formula	space group	method	volume per atom [Å^3/atom]	lab value
RhZr₂	I4/mmm	DFT-PBEsol	18.7	-
Ni₄FeMn	C2/m	DFT (r2SCAN)	11.2	-
ordered SbBr₂.₅Cl₀.₅	P1	r²SCAN+rVV10	35.9	-
MoPt₂O₄	R3̄m	DFT (r2SCAN)	13.1	-
SnBeTe₂	I4̄2d	HSE06+D3	27.3	-
AlOs₄Si₃	P4/mmm	DFT (r2SCAN)	12.8	-
V₇SbO₂₀	P1	r²SCAN+rVV10	10.3	-
Hf₅Mg₃N₈	R3̄m	DFT (r2SCAN)	11.2	-
scandium(III) sulfide (Sc₂S₃)	C2/m	hybrid DFT (HSE06)	21.6	-
hexagonal zirconium monoxide	-	DFT (r2SCAN)	12.9	ZrO (Fm-3m): volume 12.33 Å³/atom (diffraction)
C₂₀H₅₆Br	Pm	r²SCAN+rVV10	9.5	-
Ni₄NaO₈	P6₃/mmc	r²SCAN+U	11.9	-
calcium metavanadate (CaV₂O₆)	C2/c	r²SCAN+U	16.0	-
Ge₃Se₂S	P2₁/m	r²SCAN+rVV10	25.5	-
strontium lanthanum aluminate (SrLaAlO₄)	I4mm	hybrid DFT (HSE06)	12.6	-
Zr₆Hf₄CsAs₈Te₄	P2/m	DFT (r2SCAN)	25.2	-